Computed values

At the SG4 level, AlZnCuNi (Cmm2) shows a mean atomic volume of 12.1 A^3/atom.
According to PBEsol, cristobalite-type boron phosphate (I-4) has a mean atomic volume of 10.7 A^3/atom. When it is measured, the volume is 10.38 Å³/atom (diffraction).
According to r²SCAN, Sc<sub>3</sub>RhS<sub>6</sub> (R-3) has a mean atomic volume of 19.8 A^3/atom.
According to r2SCAN+D3(BJ)-ATM, LiNaH<sub>4</sub>O<sub>2</sub>BrI (Pm) has a mean atomic volume of 15.4 A^3/atom.
At the r²SCAN level, InSc<sub>2</sub>YN<sub>4</sub> (I4/mmm) (-1% axial strain in the [110] direction) shows a mean atomic volume of 12.6 A^3/atom.
According to MACE-MPA-0 (machine-learned potential), VTiO<sub>4</sub> (Pnc2) has a mean atomic volume of 10.5 A^3/atom.
At the r2SCAN+rVV10 level, BN (boron nitride) (P-6m2) shows a mean atomic volume of 8.7 A^3/atom. As measured, BN (F-43m) has a volume of 5.91 Å³/atom (diffraction).
At the PET-OMat-S (machine-learned potential) level, Cu3PSSe3 (Cm) shows a mean atomic volume of 20.1 A^3/atom.
At the PET-OMat-S (machine-learned potential) level, ZrWSi<sub>2</sub> (P2<sub>1</sub>/m) shows a mean atomic volume of 15.8 A^3/atom.
According to r²SCAN, AgCuY<sub>2</sub>C (P4/mmm) has a mean atomic volume of 18.9 A^3/atom.
According to r²SCAN, Al<sub>4</sub>SbN<sub>3</sub> (Cm) has a mean atomic volume of 14.9 A^3/atom.
According to HSE06, Al<sub>2</sub>B<sub>2</sub>AsBi<sub>3</sub> (C2) has a mean atomic volume of 23.4 A^3/atom.
According to PBEsol, SnIn<sub>2</sub>CdO<sub>6</sub> (R3) (+1.5% axial strain in the [1-100] direction) has a mean atomic volume of 12.9 A^3/atom.
At the r2SCAN+rVV10 level, Cr3Si (Pm-3n) shows a mean atomic volume of 11.2 A^3/atom. In experiments on it, the volume is 11.81 Å³/atom (diffraction).
At the PET-OMat-S (machine-learned potential) level, Rh<sub>2</sub>TiGe<sub>2</sub> (I4/mmm) (+1% (001) biaxial strain) shows a mean atomic volume of 16.5 A^3/atom.
At the HSE06 level, Zn<sub>2</sub>AuY<sub>3</sub> (P-3m1) shows a mean atomic volume of 23.1 A^3/atom.
At the r2SCAN+D3(BJ) level, AgTiZr (I4mm) (+1% axial strain in the [100] direction) shows a mean atomic volume of 18.8 A^3/atom.
At the PBE0 level, BaMg2H6 (P4/mmm) shows a mean atomic volume of 13.7 A^3/atom.
At the HSE12s+SOC level, LuSi (lutetium monosilicide) (Cmcm) shows a mean atomic volume of 20.1 A^3/atom.
According to r2SCAN+D3(BJ), Al<sub>8</sub>Zr<sub>3</sub>Lu (P3m1) has a mean atomic volume of 17.6 A^3/atom.
According to HSE06, Cs2TiF4Cl2 (C2/m) (at 1 GPa) has a mean atomic volume of 23.3 A^3/atom.
At the optPBE-vdW level, TaRh2Al3 (P4/mmm) shows a mean atomic volume of 14.7 A^3/atom.
At the LDA level, SnHgAg<sub>2</sub>STe<sub>3</sub> (Cm) (under 4 GPa) shows a mean atomic volume of 27.2 A^3/atom.
At the PBEsol level, Pd2NiSi6 (P-3m1) shows a mean atomic volume of 14.9 A^3/atom.
At the optB88-vdW level, RuIrPbO6 (P312) (at 8 GPa) shows a mean atomic volume of 12.6 A^3/atom.
At the LAK level, GaZnAgTi (P4mm) shows a mean atomic volume of 16.7 A^3/atom.
At the LDA level, TaCo2Al3 (P4/mmm) shows a mean atomic volume of 12.6 A^3/atom.
According to PET-OMat-S (machine-learned potential), PbS2 (Fd-3m) has a mean atomic volume of 27.0 A^3/atom.
At the LDA level, MgLaNi2Ge2 (P-3m1) shows a mean atomic volume of 16.9 A^3/atom.
According to r²SCAN, Ga<sub>2</sub>Sr<sub>2</sub>Si<sub>2</sub>PN<sub>5</sub> (P1) has a mean atomic volume of 14.2 A^3/atom.
At the PET-MAD-S 1.6 (machine-learned potential) level, In<sub>3</sub>Pd<sub>2</sub>Rh (P4/mmm) shows a mean atomic volume of 17.2 A^3/atom.
At the PBEsol level, Ba<sub>3</sub>SiO (Imma) (under 4.5 GPa) shows a mean atomic volume of 27.0 A^3/atom.